Simulation summary

According to MACE-MPA-0 (machine-learned potential), V6Mo (space group R-3) (-1.5% biaxial strain in the (0001) plane) has an average volume per atom of 13.6 Å³/atom.
According to MACE-MPA-0 (machine-learned potential), Al1 Cu1 Hg2 Te4 (space group I-42m, tetragonal) has an average volume per atom of 32.7 Å³/atom.
According to WC, NiAuTe (space group F-43m) has an average volume per atom of 18.7 Å³/atom.
According to PBEsol, Cu1 Ga2 Li1 Se4 (space group I-4, tetragonal) (-0.75% axial strain in the [110] direction) has an average volume per atom of 22.0 Å³/atom.
At the r2SCAN level, Rh1 Si2 (space group Fm-3m, cubic) shows an average volume per atom of 15.0 Å³/atom.
At the r2SCAN-L level, Cu2 Ni1 Pt1 (space group P4/mmm, tetragonal) shows an average volume per atom of 12.5 Å³/atom.
According to HSE06, Ni1 P1 Ru1 (space group F-43m, cubic) has an average volume per atom of 12.5 Å³/atom.
At the PBEsol level, C1 Ge3 Hf1 Si2 Sn1 (space group Cm, monoclinic) shows an average volume per atom of 19.6 Å³/atom.
At the r2SCAN-L level, KHfO3 (space group C2/m) shows an average volume per atom of 14.1 Å³/atom.
Experiment gives C2 Sr1 (I4/mmm) a volume of 19.09 Å³/atom (diffraction). According to BEEF-vdW, C2 Sr1 (space group P4₂/mnm, tetragonal) has an average volume per atom of 21.1 Å³/atom.
As measured, unstrained CaF2 (Fm-3m) has a volume of 13.58 Å³/atom (diffraction). At the r2SCAN level, cubic CaF₂ (-0.75% axial strain in the [111] direction) shows an average volume per atom of 13.5 Å³/atom.
At the PBEsol+D4 level, ordered Ga₀.₅Al₀.₅Sb (space group P2/m, monoclinic) shows an average volume per atom of 28.7 Å³/atom.